Calculated properties

NbSeTe [P63mc, no. 186], atomically thin sheet, 3 layers by PBE+rVV10L (remark: doubtful) -> work function 5.06 eV
ordered Hf1.5Zr0.5MoN3 [R3, no. 146], niobium at the zirconium position, 1 in 4 by PBEsol -> energy of substitution 0.36 eV
chromium monoarsenide, (010) thin film, about 7 Å thick by r²SCAN -> magnetic moment 1.51 μB/atom
cobalt monoselenide [P-3m1, no. 164], antimony at the cobalt position, 1 in 18 by MACE-MPA-0 (machine-learned potential) -> energy of substitution 2.03 eV
aluminium nitride [F-43m, no. 216], (110)-oriented surface, 6.2 Å film by PET-OMat-S (machine-learned potential) -> surface energy per unit area 2.25 J/m²
lanthanum oxide fluoride [F-43m, no. 216], (110)-oriented surface, 6.1 Å film by PBE -> mean nearest-neighbor separation 2.418 Å, separation of the film's two opposite outermost atomic planes 4.444 Å, minimum nearest-neighbour distance 2.339 Å
InGaS3 [Cm], (010) surface, 5.8 Å film by HSE06@PBE -> IP 7.03 eV
ordered W0.5Mo0.5SeTe [P3m1, no. 156], neutral vacant molybdenum site, 24-atom cell by HSE06 -> net spin magnetization integrated over the cell 0.000 Bohr magnetons, highest spin moment of any atom 0.000 Bohr magnetons
ordered MoS0.5Se1.5 [P3m1, no. 156], neutral sulfur self-interstitial, 24-atom cell, from the pure elements by LDA (remark: doubtful: it includes the strain energy of another functional's geometry) -> ΔEf 1.36 eV
rock salt hafnium(III) nitride, (001)-oriented surface, 6.7 Å film by PET-OMAD-S (machine-learned potential) -> surface energy per unit area 1.40 J/m²
Cs6Cl5Br [Cmmm, no. 65], neutral vacant chlorine site (site 2 of 3), 24-atom cell by PBE+D3(BJ) -> net spin magnetization integrated over the cell 1.008 Bohr magnetons, highest spin moment of any atom 0.012 Bohr magnetons
Ir2Ca2SO5 [Cm, no. 8] by PBE -> average distance between O and its 2 nearest neighbours 2.089 Å, average distance between S and its 2 nearest neighbours 2.232 Å
ordered Si0.5Ge0.25Sn0.25 [R3m, no. 160], (11-20)-oriented surface, 4.1 Å film, hydrogen-capped by PBE -> z_max − z_min of the non-H nuclei in the slab 2.205 Å, d_min (non-H atoms only) 2.363 Å
W2GeSi3 [Amm2], (010) surface, 4.6 Å film by LDA -> D(E) averaged from about 0.2 eV below to about 0.2 eV above EF 0.836 states/eV per atom
cubic perovskite barium ruthenium trioxide by PBE -> V/N 13.2 Å^3/atom; vs measured: BaRuO3 (R-3m): volume = 13.78 Å³/atom (diffraction)
ordered Ge0.5Si0.5O2 [P21, no. 4], (001)-oriented surface, 21.1 Å film by PBE+D3(BJ) -> electron affinity χ 5.16 eV
SnZrS4 [P2/m, no. 10], atomically thin sheet, 3 layers by B3LYP -> IP 7.37 eV
CdCl2-type CoCl2 [R-3m], sheet, 1 layer by HSE03 -> highest spin moment of any atom 2.687 Bohr magnetons
ordered MgSe0.75S0.25 [Pm-3m, no. 221] by r2SCAN+D3(BJ)-ATM -> ΔHf -1.54 eV/atom
AgMo [P21/m, no. 11], (010)-oriented surface, 6.1 Å film by MACE-MPA-0 (machine-learned potential) -> surface energy per unit area 1.55 J/m²
ZrNbCN [P4/mmm, no. 123] by optB88-vdW -> D(E) averaged from about 0.4 eV below to about 0.4 eV above EF 0.364 states/eV per atom
M'-yttrium orthotantalate [P2/c, no. 13], neutral vacant oxygen site (3-fold site), 24-atom cell, from the pure elements by PBE -> ΔEf 6.49 eV
WNbSi4, (100) thin film, about 8 Å thick ({001} on the underlying tetragonal axes), with Al for the outermost Si by PBEsol -> D(E) averaged from about 0.2 eV below to about 0.2 eV above EF 0.495 states/eV per atom
Li2BaGeS4 [I-42m, no. 121] by PBE -> V/N 22.9 Å^3/atom